Computed values

compound & symmetry & functional & volume [Å³/atom] & lab value \\
\hline
rhodium boride (Rh$_2$B) & Fm-3m & PBEsol & 11.8 & - \\
LuScBr4Cl2 & C2/m & r2SCAN+rVV10 & 29.5 & - \\
lanthanum cobalt boride (LaCo$_2$B$_2$) & I4/mmm & revTPSS & 12.9 & - \\
F1 O4 Tm3 & C2/m & r2SCAN & 12.7 & - \\
aluminum molybdenum oxide (AlMoO$_4$) & C2/m & HSE06 & 9.7 & - \\
Ge1 Mn1 O4 & P2$_1$/c & r2SCAN & 9.3 & - \\
YTc$_2$ intermetallic & Pbcm & r2SCAN & 18.4 & YTc2 (P63/mmc): volume 18.43 Å³/atom (diffraction) \\
C15 PuCo$_2$ & - & r2SCAN & 15.2 & volume 14.55 Å³/atom (diffraction) \\